First-principles data

Crystal, Symmetry, Case, observed, Functional, Result
cadmium chloride, "R-3m, no. 166", -, "band gap = 6.4 eV (single crystal, near-normal-incidence reflectance)", rVV10, calculated energy gap 3.0 eV
TaWMoN3, P3m1, -, -, PET-OMAD-S (machine-learned potential), "C44 122.2 GPa; ν_VRH 0.309; speed of sound (longitudinal, polycrystalline) 6.255 km/s; aggregate shear-wave velocity VS 3.289 km/s; Debye temperature derived from elastic moduli 504.6 K"
ordered Sn0.25Si0.75O2, "Cmmm, no. 65", -0.8% uniaxial deformation along [001], -, DFT (LDA), distance from Sn to its farthest first-shell neighbor 2.003 Å; average lateral strain 0.251 %
V2F, Fmmm, -, -, DFT-PBE, volume per atom 13 A^3/atom